Simulation summary

When trigonal Hf2ZrNbS8 (P3m1, no. 156) (at p = 8 GPa) is calculated with rev-vdW-DF2, the cell volume per atom is 18.6 A^3/atom.
When tetragonal IrRh4 (I4/m, no. 87) is calculated with vdW-DF3-opt2, the cell volume per atom is 13.9 A^3/atom.
We ran r2SCAN on orthorhombic MgCdZnHgTe4 (Pmm2, no. 25) (uniaxial [010] strain of -2%) and found that its cell volume per atom is 32.9 A^3/atom.
We ran HSE06 on monoclinic CsTaN2O8 (C2/m, no. 12) and found that its cell volume per atom is 14.3 A^3/atom.
We ran r2SCAN on orthorhombic InAl3N2Sb2 (Cmm2, no. 35) and found that its cell volume per atom is 19.5 A^3/atom.
When triclinic C13H16Ru (P-1, no. 2) (at p = 4 GPa) is calculated with SCAN+rVV10, the cell volume per atom is 7.0 A^3/atom. Experimentally, C13H16Ru (P-1) at ambient pressure has a volume of 8.54 Å³/atom (100 K, diffraction).
We ran r2SCAN on rhombohedral InAl4As4Sb (R3m, no. 160) and found that its cell volume per atom is 25.2 A^3/atom.
We ran HSE06 on cubic Na3TeF (Pm-3m, no. 221) and found that its cell volume per atom is 20.6 A^3/atom.
We ran MACE-MPA-0 (machine-learned potential) on monoclinic BeAs2 (C2/c, no. 15) (+0.8% isotropic strain within the (001) plane) and found that its cell volume per atom is 19.6 A^3/atom.
We ran PBEsol on tetragonal Ru2NiPtSi2 (P4/mmm, no. 123) and found that its cell volume per atom is 12.6 A^3/atom.
We ran LDA on orthorhombic Cs2MgCdAg2S4 (C222, no. 21) and found that its cell volume per atom is 25.3 A^3/atom.
When monoclinic MgZnSn2P4O16 (C2/m, no. 12) (+3% isotropic strain within the (001) plane) is calculated with MACE-MPA-0 (machine-learned potential), the cell volume per atom is 12.9 A^3/atom.